Calculated properties

compound	symmetry	case	functional	result	lab value
CsV3O8	P2_1/m	-	PBE+U	maximum atom-resolved spin moment 0.000 μB	-
Ca2TiSnO6	P4/mmm	-	LAK	theoretical E_gap 2.46 eV	-
SnTiO3	Pm-3m	on the lattice of SnZrO3	PBE+U	bulk modulus K 82 GPa	SnTiO3 (R-3): bulk modulus = 23 GPa (synchrotron powder diffraction in a diamond anvil cell to 19 GPa)
SnSi6C7	R3m	shear strain of +4.5% between the [0001] and [1-100] directions	GFN1-xTB (tight binding)	theoretical Eg^dir 2.349 eV	-
NbWReS6	-	free-standing 2D crystal, +2.4% in-plane biaxial strain	GLLB-SC	orientationally averaged effective hole mass (harmonic average) 2.217 m_e	-
ordered Si0.5Sn0.5	P6_3mc	4 GPa	DFT (PBEsol)	V/N 25.5 Å^3/atom	-
NiCoS2	P-3m1	-	DFT (PBEsol)	V/N 12.4 Å^3/atom	-
Sc5GaN6	C2/m	-	PET-OMAD-S (machine-learned potential)	arithmetic mean of the Voigt and Reuss shear moduli 139.6 GPa; Hill-averaged Young's modulus 337.8 GPa; Poisson's ratio (Voigt–Reuss–Hill average) 0.210; longitudinal sound velocity vl (polycrystalline) 8.885 km s⁻¹; polycrystalline shear wave velocity 5.382 km s⁻¹; θD from elastic constants 799.4 K	-